| formula | space group | system | theory | remark | result | measured |
|---|---|---|---|---|---|---|
| MoSeTe | - | 2D sheet, in-plane uniaxial ε = +1.5%, ⊥ shortest lattice translation, other dimensions kept constant | revPBE | doubtful | hole mass (harmonic mean over directions) 0.781 m_e | - |
| ordered Hf<sub>0.25</sub>Ti<sub>0.75</sub>O<sub>2</sub> | #21 | biaxially strained by -2% in the (001) plane | GFN1-xTB (tight binding) | doubtful | hole mass (harmonic mean over directions) 2.614 m_e | - |
| Ag<sub>2</sub>KInF<sub>6</sub> | #225 | - | r²SCAN | doubtful | hole mass (harmonic mean over directions) 4.543 m_e | - |
| cubic antiperovskite Ca<sub>3</sub>NSb | - | - | PBE | doubtful: the gap is so narrow that the bands may be inverted | hole mass (harmonic mean over directions) 0.131 m_e | - |
| ScGaAlN<sub>3</sub> | #107 | - | PBEsol | doubtful | hole mass (harmonic mean over directions) 0.319 m_e | - |
| Al$_{2}$GaInSc$_{2}$N$_{6}$ | P1 | - | PBE | - | hole mass (harmonic mean over directions) 0.632 m_e | - |
| NiBr2 | R-3m | - | r²SCAN | - | hole mass (harmonic mean over directions) 0.969 m_e; largest spin moment on one atom 1.503 μB | ordered moment = 2 μB (for Ni) |
| B<sub>2</sub>NP | #38 | P = 3 GPa | rVV10 | doubtful | hole mass (harmonic mean over directions) 0.487 m_e | - |
| AgBiI<sub>4</sub> | #74 | - | vdW-DF | doubtful | hole mass (harmonic mean over directions) 1.327 m_e | - |
| ordered Sc<sub>0.5</sub>Ga<sub>0.25</sub>Al<sub>0.25</sub>N | #156 | - | PBE | - | hole mass (harmonic mean over directions) 3.358 m_e | - |
| ordered Sn<sub>0.5</sub>Si<sub>0.5</sub>O<sub>2</sub> | #31 | - | PBE | - | hole mass (harmonic mean over directions) 1.644 m_e | - |
| K<sub>5</sub>AuO<sub>2</sub>I<sub>2</sub> | #55 | P = 2 GPa | PBEsol | doubtful: the result may have an error that comes from the set-up or the analysis | hole mass (harmonic mean over directions) 4.316 m_e | - |
| KScHf<sub>2</sub>O<sub>6</sub> | #123 | - | r²SCAN | - | hole mass (harmonic mean over directions) 1.293 m_e | - |
| ordered Ga<sub>0.5</sub>Al<sub>1.5</sub>O<sub>3</sub> | #8 | - | LDA | - | hole mass (harmonic mean over directions) 4.276 m_e | - |
| CdHg<sub>5</sub>Te<sub>6</sub> | #5 | biaxially strained by +3% in the (001) plane | PBE | - | hole mass (harmonic mean over directions) 0.663 m_e; energy relative to the unstrained cell 4.838 meV/atom; mean in-plane stress, positive in tension 0.708 GPa | - |
| ordered ZnS<sub>0.6</sub>Se<sub>0.2</sub>Te<sub>0.2</sub> | #20 | - | PBEsol | - | hole mass (harmonic mean over directions) 0.368 m_e; energy relative to the Imm2 order -1.850 meV/atom | - |
| pyrochlore La<sub>2</sub>Hf<sub>2</sub>O<sub>7</sub> | - | - | PBE | doubtful | hole mass (harmonic mean over directions) 1.335 m_e | - |
| ordered Ge<sub>2.5</sub>Si<sub>0.5</sub>N<sub>4</sub> | #166 | - | r²SCAN+rVV10 | - | hole mass (harmonic mean over directions) 0.764 m_e | - |
| CdHgI4 | C2/m | - | PBE | doubtful | hole mass (harmonic mean over directions) 0.748 m_e | - |
| In<sub>3</sub>GaAl<sub>2</sub>P<sub>6</sub> | #156 | sheared by +1.12% between the [11-20] and [0001] axes | PBEsol | - | hole mass (harmonic mean over directions) 0.243 m_e; energy relative to the unstrained cell 0.300 meV/atom; shear stress 0.377 GPa | - |
| Cs<sub>2</sub>Se | #194 | P = 2 GPa | rVV10 | - | hole mass (harmonic mean over directions) 0.749 m_e | - |
| MgSnS<sub>2</sub> | #99 | - | MS2 | doubtful | hole mass (harmonic mean over directions) 0.349 m_e | - |
| PbF<sub>4</sub> | #139 | P = 2 GPa | PBE+D3(BJ) | doubtful | hole mass (harmonic mean over directions) 3.603 m_e | - |
| ordered Hf<sub>0.75</sub>Zr<sub>0.25</sub>S<sub>1.25</sub>Se<sub>0.75</sub> | #6 | [100] axis strained uniaxially by +3% | GLLB-SC | - | hole mass (harmonic mean over directions) 0.357 m_e | - |
| B<sub>2</sub>S<sub>2</sub>Te | #109 | P = 3 GPa | PBE | doubtful | hole mass (harmonic mean over directions) 0.443 m_e | - |
| Sn2GeSi3N8 | Pm | +0.75% shear strain between [010] and [100] | PBE | doubtful | hole mass (harmonic mean over directions) 1.600 m_e | - |
| ordered Mg<sub>0.5</sub>Zn<sub>0.5</sub>SiN<sub>2</sub> | #4 | - | PBE+D3 | doubtful | hole mass (harmonic mean over directions) 1.273 m_e | - |
| Y<sub>3</sub>ScO<sub>6</sub> | #156 | - | PBEsol | - | hole mass (harmonic mean over directions) 0.952 m_e | - |
| ordered Cd<sub>0.5</sub>Zn<sub>0.5</sub>S | #8 | [001] axis strained uniaxially by +0.5% | PBEsol | - | hole mass (harmonic mean over directions) 0.320 m_e; energy relative to the unstrained cell 0.100 meV/atom; uniaxial stress, positive in tension 0.355 GPa | - |
| Cs<sub>2</sub>SnPbCl<sub>3</sub>Br<sub>3</sub> | #6 | P = 3 GPa | LDA | - | hole mass (harmonic mean over directions) 0.199 m_e | - |
| ScB<sub>3</sub>N<sub>4</sub> | #44 | P = 3 GPa | rev-vdW-DF2 | doubtful | hole mass (harmonic mean over directions) 0.933 m_e | - |
| ZnGeN2 | R-3m | - | PBE | - | hole mass (harmonic mean over directions) 0.633 m_e | - |